| Crystal | Space group | Case | Functional | Remark | Result | measured |
|---|---|---|---|---|---|---|
| TiRu | #129 | same cell size and shape as TiCu | PET-OMat-S (machine-learned potential) | - | softest optical mode frequency at q = 0 (negative if unstable) 99.69 cm⁻¹ | - |
| CoNiB₂ | #123 | - | DFT-r2SCAN | - | DOS within ~0.2 eV of EF 0.324 states/eV per atom; mean Fermi velocity ⟨vF⟩ 5.887 10⁵ m/s; spin polarization near the Fermi level 23.34 %; largest atomic spin magnetic moment 0.780 μB | - |
| TaNbSe₅ | #107 | - | SevenNet-l3i5 (machine-learned potential) | - | volume per atom 42.2 Å³ per atom | - |
| GaB3N2As2 | Pmm2 | - | rev-vdW-DF2 | - | computed smallest direct gap 0.454 eV | - |
| CsRbCl2 | P-3m1 | - | DFT-PBE | - | C33 27.85 GPa; C44 7.47 GPa | - |
| RbCuAlN₂ | #115 | - | PW91 | doubtful: it includes the strain energy of another functional's geometry | heat of formation -0.27 eV atom⁻¹ | - |
| PtIr₃GeSi₃ | #6 | - | DFT-PBE | - | mean bond length between the Ir site and its 10 nearest neighbours 2.687 Å | - |
| Zn₃H₄O₅ | #164 | - | rev-vdW-DF2 | - | density 4.520 g/cm^3; average nearest-neighbor distance ⟨dNN⟩ 1.361 Å; lattice parameter a 3.165 Å; mean bond length between the Zn site and its 6 nearest neighbours 2.137 Å | - |
| ZrSSe | - | sheet | DFT-PBE | doubtful | conduction band minimum below the vacuum level 5.10 eV | - |
| HfZrO4 | I41/a | +0.5% uniaxial strain along [001] | DFT-r2SCAN | - | lattice parameter a 5.064 Å; c-axis length 10.45 Å; density 8.269 g/cm^3; average nearest-neighbor distance ⟨dNN⟩ 2.050 Å; minimum first-shell distance around O 2.044 Å; longest O–X distance (X = first-shell neighbor) 2.081 Å | - |
| YOs4P12 | Im-3 | - | MACE-MPA-0 (machine-learned potential) | - | Hill shear modulus 105.7 GPa; VRH Young's modulus 268.8 GPa; C11 371.6 GPa; C12 109.0 GPa; C44 91.34 GPa; polycrystalline Poisson's ratio ν (Hill average) 0.272 | - |
| TlPO3 | P-421c | -0.5% uniaxial strain along [001] | DFT-PBEsol | - | hole effective mass (harmonic mean over directions) 1.276 mₑ; energy relative to the unstrained structure 0.075 meV atom⁻¹; tension-positive uniaxial stress -0.093 GPa | - |
| Al₂NP | #160 | uniaxial strain ε = +0.8% along [11̄00] | r2SCAN+D3(BJ)-ATM | - | volume per atom 14.9 Å³ per atom | - |
| In₂GaAlS₆ | #187 | under 1 GPa | DFT-PBEsol | - | lattice parameter a 3.945 Å; c-axis length 15.21 Å; density 4.200 g/cm^3; average nearest-neighbor distance ⟨dNN⟩ 2.423 Å; minimum first-shell distance around In 2.641 Å; longest In–X distance (X = first-shell neighbor) 2.647 Å | - |
| ordered ZnTe₀.₇₅Se₀.₂₅ | #215 | - | DFT-PBEsol | - | effective mass of electrons 0.09 mₑ | - |
| HfZr₃Ti₂N₆ | #38 | - | DFT-r2SCAN | - | DOS within ~0.4 eV of EF 0.355 states/eV per atom | - |
| Mn₂SbCl | #156 | same cell size and shape as Mn₂AsCl | DFT-PBEsol | - | DOS within ~0.2 eV of EF 1.202 states/eV per atom; mean Fermi velocity ⟨vF⟩ 1.240 10⁵ m/s; spin polarization near the Fermi level -49.59 %; largest atomic spin magnetic moment 3.708 μB | - |
| CoCuSbP | #156 | biaxial ε∥ = +2%, (112̄0) plane | RPBE | - | volume per atom 16.8 Å³ per atom | - |
| HfTi2 | C2/m | -1.2% uniaxial strain along [001] | DFT-PBE | - | DOS within ~0.2 eV of EF 1.111 states/eV per atom; energy relative to the unstrained structure 1.150 meV atom⁻¹; tension-positive uniaxial stress -1.385 GPa | - |
| LiAg₂Sn | #131 | - | DFT-r2SCAN | - | volume per atom 18.3 Å³ per atom | LiAg2Sn (Fm-3m): volume = 17.90 Å³/atom (293 K, diffraction) |
| CsCl-type CsAu | #221 | ε = +2.4% along [001], all other strain components zero | DFT-PBE | - | average nearest-neighbor distance ⟨dNN⟩ 3.816 Å; minimum first-shell distance around Au 3.816 Å; longest Au–X distance (X = first-shell neighbor) 3.816 Å | - |
| 4H-SiC | #186 | uniaxial strain ε = +2.4% along [11̄00] | GFN1-xTB (tight binding) | - | computed band gap Eg 2.35 eV | unstrained SiC (4H, P63mc): band gap = 3.29 eV |
| Fe5Ni | Cmmm | at 7.5 GPa | DFT-PBE | - | DOS within ~0.2 eV of EF 0.851 states/eV per atom; spin polarization near the Fermi level -49.33 %; largest atomic spin magnetic moment 2.661 μB | - |
| SrGaGeH | P3m1 | - | MACE-MPA-0 (machine-learned potential) | - | C44 35.76 GPa; polycrystalline Poisson's ratio ν (Hill average) 0.212; vL (polycrystal) 4.213 km s⁻¹; S-wave velocity of the polycrystalline material 2.547 km s⁻¹; Debye temperature from elastic constants 313.2 K | - |
| In₂GaSb₃ | #156 | - | DFT (LDA) | without LO-TO splitting | ω_max(Γ) 210 cm⁻¹ | - |
| NbV₃O₈ | #8 | - | PBE+U | - | net spin moment 0.33 μB/atom | - |
| HfOsSi | #189 | uniaxial strain ε = +2.4% along [112̄0] | r2SCAN+SOC | doubtful: the average over energy may be far from the value at the Fermi level itself, and can even change the other way | DOS within ~0.2 eV of EF 0.426 states/eV per atom | - |
| zinc-blende ZnSe | - | uniaxial strain ε = -2% along [111] | MACE-MPA-0 (machine-learned potential) | - | energy relative to the unstrained structure 2.766 meV atom⁻¹; tension-positive uniaxial stress -1.854 GPa | - |
| Cu₂InGaO₄ | #164 | uniaxial strain ε = +1% along [0001] | DFT-PBE | doubtful | hole effective mass (harmonic mean over directions) 2.371 mₑ | - |
| La₁₀MnGa₃ | #194 | - | DFT-PBE | - | largest atomic spin magnetic moment 2.020 μB | - |
| RbO3Cl | R3m | - | DFT-PBE | - | εs 5.6 | - |
| GaSn₁₁ | #8 | biaxial ε∥ = -1.6%, (001) plane | MACE-MPA-0 (machine-learned potential) | - | volume per atom 27.2 Å³ per atom | - |